First-principles data

compound & space group & case & functional & remark & computed band gap E$_{g}$ [eV] & experiment \\
\hline
CaRhN & P4/mmm & - & BLYP & - & 0.00 & - \\
MnIn & P4/mmm & - & HISS & - & 0.00 & - \\
CoCu2Al & R3m & (11-20) surface, 3.9 Å film & PBEsol & - & 0.00 & - \\
TiGeTe$_{6}$ & C2/m & - & MS1 & - & 0.35 & - \\
InAl$_{2}$As$_{3}$ & Cmc2$_{1}$ & - & HSE12s & - & 2.08 & - \\
ThCr2Si2-type GdIr$_{2}$Si$_{2}$ & - & - & v2-sregTM & not the ground state & 0.00 & - \\
Hf$_{2}$STe$_{3}$ & C2/m & 2D sheet, 1-layer & HSE12 & - & 0.49 & - \\
Zr$_{3}$Ni$_{4}$Ge$_{2}$Si$_{2}$ & Immm & - & AM05 & - & 0.00 & - \\
NiCuAl$_{3}$ & R3m & - & r2SCAN+rVV10 & - & 0.00 & - \\
TaRu(110) & Cmmm & thickness t = 9.0 Å & HSE06 & - & 0.00 & - \\
Tl$_{2}$HgSe$_{2}$(010) & Pbam & thickness t = 5.7 Å & HSE06 & - & 1.90 & - \\
Co$_{2}$N(100) & Pnnm & thickness t = 10.6 Å & LDA & - & 0.00 & - \\
In3GaP2Sb2 & R3m & (11-20) surface, 6.5 Å film & r2SCAN & - & 0.67 & - \\
CdAlCl$_{4}$ & P$\bar{1}$ & 2D sheet, 1-layer & r2SCAN+rVV10 & - & 3.46 & - \\
Ta2Ni3Ge & P63/mmc & (10-10) surface, 8.4 Å film & HSE06 & - & 0.00 & - \\
Sn$_{2}$SiSe$_{2}$S$_{2}$ & Cm & - & PBE0 & doubtful: the cells may differ in a second way, such as a distortion that only some of them made, so their differences needn't come from the stated change & 2.45 & - \\
BaTaNO$_{2}$ & Imma & - & LDA & - & 0.34 & BaTaNO2 (cubic perovskite, Pm-3m): band gap 1.8 eV (powder, diffuse reflectance) \\
Cs$_{2}$NiBr$_{5}$ & I4mm & - & HSE06 & - & 1.05 & - \\
NiGeO$_{3}$(11$\bar{2}$0) & R$\bar{3}$ & thickness t = 9.9 Å & HSE03 & - & 3.36 & - \\
BaPtZnIn(11$\bar{2}$0) & R3m & thickness t = 4.5 Å & HISS+SOC & - & 0.00 & - \\
HfPdGe & Pnma & - & HSE06 & - & 0.00 & - \\
Li$_{5}$CuO$_{4}$(100) & C2/m & thickness t = 4.5 Å & HSEsol & - & 2.66 & - \\
Sr$_{2}$CaAu(010) & Pnma & thickness t = 5.2 Å & HSE06 & - & 0.00 & - \\
Mg$_{2}$Ag$_{3}$PdAl$_{4}$ & P1 & - & SOGGA & - & 0.00 & - \\
Na$_{2}$BaSiSe$_{4}$ & I$\bar{4}$2m & - & r2SCAN+SOC & - & 2.66 & - \\
MoIrAl(001) & Imma & thickness t = 11.2 Å & GAM & - & 0.00 & - \\
CdZn$_{3}$Te$_{4}$(010) & Cm & thickness t = 6.5 Å & HISS+SOC & - & 2.49 & - \\
Ta$_{2}$AuAl & P4/mmm & - & HSE06 & - & 0.00 & - \\
Fe8Si & I4/mmm & - & r2SCAN & doubtful: it relaxed to a cell whose proportions differ from the given one's by over 8% & 0.00 & - \\
Cs$_{2}$SeCl$_{6}$(110) & Fm$\bar{3}$m & thickness t = 10.9 Å & MS0 & - & 3.08 & - \\
W$_{2}$Cr$_{4}$GeSi & P4/mmm & - & r2SCAN & - & 0.00 & - \\
MnPtSeS3 & Pm & - & SCAN+rVV10 & not the ground state; doubtful: the gap is so narrow that the bands may be crossed or inverted & 0.12 & - \\